| compound | space group | system | method | remark | result | expt. |
|---|---|---|---|---|---|---|
| C15 Mo₂Zr | - | - | DFT (PBEsol) | - | bulk modulus 203 GPa | bulk modulus 200.4 GPa (longitudinal and transverse sound velocities) |
| NiAg | P4/mmm | uniaxial strain ε = +2.4% along [001] | DFT (r2SCAN) | - | magnetic moment 0.21 μB/atom | - |
| BiLi₅O | F-43m | pressurized to 8 GPa | GW (G0W0@PBE) | - | theoretical smallest direct gap 1.372 eV | - |
| TaCa₂O₄ | Cmce | - | DFT-LDA | - | volume 12.6 Å³/atom | - |
| MnFe2Ni3P2 | C2 | - | DFT (PBE) | - | lattice constant a 12.71 Å; lattice constant b 4.413 Å; lattice constant c 9.000 Å; β of the conventional cell 134.9 ° | - |
| Fe2SeTe | P-3m1 | - | PW91 | - | formation energy 0.09 eV/atom | - |
| WHfO₄ | Pc | -1.5% (100) biaxial strain | DFT (PBE) | - | energy relative to the unstrained cell 5.823 meV/atom; mean in-plane stress, positive in tension -4.787 GPa | - |
| NaLiW2O4 | C2/m | +4.5% uniaxial strain along [010], other dimensions held | DFT (PBEsol) | doubtful | energy relative to the unstrained cell 23.29 meV/atom | - |
| Al₂LuYO₆ | I-42m | pressurized to 10 GPa | DFT (r2SCAN) | without LO-TO splitting | highest zone-center phonon 855 cm-1 | - |
| ZrHfSi₂O₈ | C222 | using the HfZrTi₂O₈ cell parameters | DFT (PBE) | - | mean distance to the nearest neighbour 1.912 Å; mean distance from the Si site to its 6 nearest neighbours 1.926 Å | - |
| rosiaite (PbSb₂O₆) | - | +1.6% (10-10) biaxial strain | PET-OMat-S (machine-learned potential) | - | volume 15.6 Å³/atom | unstrained PbSb2O6 (P-31m): volume 14.49 Å³/atom (diffraction) |
| α-Ge₃N₄ | - | - | DFT (PBEsol) | - | volume 12.4 Å³/atom | - |
| Zn₅CdS₆ | P3m1 | pressurized to 1.5 GPa | HSE06@PBE | - | theoretical smallest direct gap 2.699 eV | - |
| ordered Hf₀.₂₅Zr₀.₇₅Si | Pm | - | MACE-MPA-0 (machine-learned potential) | without LO-TO splitting | highest zone-center phonon 352 cm-1 | - |
| ordered Hf₀.₇₅Zr₀.₂₅O₂ | I-42m | uniaxial strain ε = +3% along [001] | PET-MAD-S 1.6 (machine-learned potential) | - | volume 11.4 Å³/atom | - |
| Ni₂Co₅Fe₇ | Cmmm | [100], [001] shear strain component = +6.75% | DFT (PBE) | - | mean distance to the nearest neighbour 2.388 Å; shortest distance from Ni to its first shell of neighbours 2.390 Å; longest distance from Ni to its first shell of neighbours 2.547 Å | - |
| ordered NiGe₀.₅Si₀.₅ | Pmc2₁ | uniaxial strain ε = -1.5% along [100] | MACE-MPA-0 (machine-learned potential) | - | volume 12.8 Å³/atom | - |
| In3GaSe3S | P3m1 | +0.75% biaxial strain in the (0001) plane | PBE+D3(BJ) | - | strain normal to the (0001) plane -0.466 % | - |
| vacancy-ordered double perovskite HfCs₂I₆ | - | - | DFT (r2SCAN) | - | volume 45.6 Å³/atom | volume 43.46 Å³/atom (diffraction) |
| Mo₃WHf₂N₆ | P3m1 | -1.5% (0001) biaxial strain | DFT (PBEsol) | - | density of states within about 0.4 eV of the Fermi level 0.334 states/eV per atom; energy relative to the unstrained cell 9.945 meV/atom; mean in-plane stress, positive in tension -10.43 GPa | - |
| FeBi₂InO₆ | R3 | - | PET-OMat-S (machine-learned potential) | without LO-TO splitting | highest zone-center phonon 590 cm-1 | - |
| Al₃GaIn₂N₆ | Cm | - | DFT-LDA | - | formation energy -1.05 eV/atom | - |
| Co₂EuSi₂ | I4/mmm | -2% (001) biaxial strain | DFT (PBE) | - | magnetic moment 1.36 μB/atom | - |
| Ti4C3N | Pm-3m | - | DFT (PBEsol) | - | lattice constant a 4.269 Å; density 5.155 g/cm³; mean distance to the nearest neighbour 2.135 Å; shortest distance from C to its first shell of neighbours 2.135 Å; longest distance from C to its first shell of neighbours 2.135 Å | - |
| Nb₂CN | P4/mmm | - | DFT (PBE) | - | elastic constant C13 137.4 GPa; elastic constant C33 642.8 GPa; elastic constant C44 139.7 GPa; Drude plasma energy (mean over directions) 8.299 eV; Drude plasma energy (in the basal plane) 8.303 eV; Drude plasma energy (along c) 8.292 eV | - |
| HfNb2C3 | C2/m | - | DFT (PBE) | - | mean distance from the Nb site to its 6 nearest neighbours 2.256 Å | - |
| TiWAl2Ru2 | Imm2 | - | DFT (PBE) | - | density of states within about 0.2 eV of the Fermi level 1.226 states/eV per atom | - |
| InAsF₄ | Cmmm | - | PET-MAD-S 1.6 (machine-learned potential) | - | formation energy -1.87 eV/atom | - |
| cassiterite (SnO₂) | - | - | DFT (r2SCAN) | - | volume 12.1 Å³/atom | volume 11.92 Å³/atom (diffraction) |
| ordered Al₀.₅Ga₀.₅P | Pmmn | - | DFT (PBEsol) | doubtful | density of states within about 0.2 eV of the Fermi level 0.447 states/eV per atom | - |
| Ni2In3 | P-3m1 | - | DFT (r2SCAN) | - | density of states within about 0.2 eV of the Fermi level 0.309 states/eV per atom | - |
| Pb2SnS2Se | Imm2 | +2% uniaxial strain along [100], other dimensions held | DFT (PBEsol) | - | energy relative to the unstrained cell 2.820 meV/atom; uniaxial stress, positive in tension 1.888 GPa | - |